Simulation summary

K₂SiAs₂ in Ibam
functional: DFT (r2SCAN)
theoretical density: 2.87 g/cm3
ΔE vs. competing phases: -90 meV/atom
atomization energy per atom: 3.01 eV/atom

BaMnAsF in P4/nmm
functional: hybrid DFT (HSE06)
computed smallest direct gap: 1.86 eV

Zr₂Ti₂C₃(101) in C2/m
functional: DFT (r2SCAN)
surface energy γ: 1.99 J/m2

Ti₃Tl in I4/mmm
functional: G0W0@r²SCAN
τe at 2 eV (G₀W₀): 3.8 fs
electron inelastic mean free path λ at 2 eV in the G0W0 approximation: 0.6 nm
electron inelastic mean free path λ at 5 eV in the G0W0 approximation: 0.4 nm
inelastic lifetime τ of 2 eV holes in the G0W0 approximation: 3.0 fs
G0W0 hole inelastic mean free path at 2 eV: 0.99 nm

Ca2Si2Sb3P in C2
functional: r²SCANh
remark: without LO-TO splitting
highest Γ-point phonon frequency: 470 1/cm

CaFe2O4-type BaLa₂O₄
functional: DFT (r2SCAN)
energy released on reaction with ice: 0.95 eV per molecule
mass of H₂O taken up from ice in the first step relative to the material's initial mass: 3.8 %

Sc₆TeSe₅ in C2/m
functional: DFT (r2SCAN)
volume per atom: 21.2 Å³/atom

4Hb-TaS2 in P63/mmc
functional: r²SCAN+rVV10
remark: the magnetic order is undecided
maximum atomic magnetic moment μ_max: 0.26 μB
magnetization: 0.00 T
abs(P(EF)): 0.00 %

Y₅Ge₂O₁₂ in C2/m
functional: DFT (r2SCAN)
K0: 168 GPa

NiTeO₄ in P2₁/c, temperature: 300, mass of: Te, mass: 184.0
functional: Boltzmann equation in r²SCAN+U, with Te's mass set to 184
remark: without scattering by spins
κ_lat,b(300 K) from r²SCAN+U BTE calculations with the mass of one atomic species changed: 17.68 W/m·K
c-axis lattice thermal conductivity at 300 K from the Boltzmann transport equation in r2SCAN+U with the atomic mass of one element modified: 25.97 W/m·K

SrIn₂O₄ in Pnma
functional: DD-r²SCANH with spin-orbit coupling
computed energy gap: 4.57 eV
experiment: band gap 3.6 eV (tunnel structure)

Cd₂SiO₄ in R-3
functional: hybrid DFT (HSE06)
computed energy gap: 3.40 eV

ottemannite Sn₂S₃, temperature: 300, bands: hse06, carriers: electrons, doping: 19
functional: r²SCAN's bands fitted to HSE06's (with spin-orbit coupling)
band-gap energy of the bands employed, from HSE06 with spin-orbit coupling (SOC): 1.05 eV

Ho₂Mn₂C₃ in C2/m
functional: r²SCAN+DMFT at 600 K with a fixed double counting
change in resistivity ρ on lowering the assumed scattering rate from Γ to Γ/10: 76 %

Hg2SeS in P-4m2, (112) surface
functional: DFT-LDA
surface energy γ: 0.31 J/m2

Sm(OH)₂Cl in Pnma
functional: HSE06+D3
remark: 4f moments left out
magnetic moment: 0.00 Bohr magnetons per atom

Y₆Al₂N in Fm-3m
functional: DFT (PBEsol)
logarithmic average phonon frequency ω_log: 18.5 meV
London penetration depth λL in the clean limit: 91 nm
ξ0 (clean limit): 991 nm
λ × mean-squared phonon energy: 273 meV²

Sc₂NiIn₈ in P4/mmm
functional: r²SCAN, at 300 K with vibrations
r2SCAN volume at 300 K including vibrational effects: 22.06 Å³/atom

SrDy₂O₄ in Fd-3m
functional: DFT (r2SCAN)
remark: 4f moments left out
magnetic moment: 0.00 Bohr magnetons per atom

BiS₂ in C2/m
functional: HSE06+D3
computed energy gap: 1.62 eV
experiment: optical gap 1.1 eV (at an unstated temperature, by UV-Vis-NIR spectroscopy)

AuInSe₂ in R-3m
functional: DFT (r2SCAN)
magnetic moment: 0.00 Bohr magnetons per atom

Mg₅CdS₆ in C2/m
functional: r²SCAN's bands fitted to HSE06's (with spin-orbit coupling)
band gap (+) or band overlap (−) of the band structure used, in HSE06 with SOC: 3.06 eV

PbInIO6 in P312
functional: DFT (r2SCAN)
K0: 95 GPa

BaCaGe in Pnma
functional: Boltzmann equation in r²SCAN
wave-like tunneling fraction of the lattice thermal conductivity at 300 K calculated with r2SCAN: 7.50 %
κph anisotropy ratio (max/min, 300 K, r2SCAN-BTE): 1.21
κ_lat along the lowest-conductivity axis (T = 300 K, BTE, r²SCAN): 1.23 W/m·K
average frequency-normalised phonon broadening at 300 K at the r2SCAN level: 2.3 %
BTE-calculated mean phonon thermal conductivity κph at 300 K using the r²SCAN functional: 1.35 W/m·K

Sr₃Ir₂O₉ in R-3c
functional: DFT (r2SCAN)
magnetic moment: 0.00 Bohr magnetons per atom

Al₄SnO₇ in Pmn2₁
functional: DD-r²SCANH with spin-orbit coupling
minimum direct energy gap less the fundamental gap with the dielectric-dependent hybrid DD-r²SCANH: 0.40 eV

NaAuGe in Imm2
functional: DFT (r2SCAN)
magnetic moment: 0.00 Bohr magnetons per atom

BaPbAl₄O₈ in Pm
functional: hybrid DFT (HSE06)
magnetic moment: 0.00 Bohr magnetons per atom

Ti₂Cu in I4/mmm
functional: DFT (r2SCAN)
theoretical density: 5.80 g/cm3
ΔE vs. competing phases: -19 meV/atom
atomization energy per atom: 4.54 eV/atom
DOS at EF: 0.45 per eV per atom

Ru₄Al₃B₂ in P4/mmm
functional: DFT (r2SCAN)
magnetic moment: 0.00 Bohr magnetons per atom

Ga₂SiTe in I-42d
functional: DFT (r2SCAN)
theoretical density: 4.75 g/cm3
ΔE vs. competing phases: 21 meV/atom

MnFe₆Ga₃ in P2₁/m
functional: DFT (r2SCAN)
maximum atomic magnetic moment μ_max: 3.39 μB
magnetization: 1.71 T
abs(P(EF)): 23 %
magnetic energy difference ΔE = E_other − EFM (lowest-energy other order): 29 meV per magnetic atom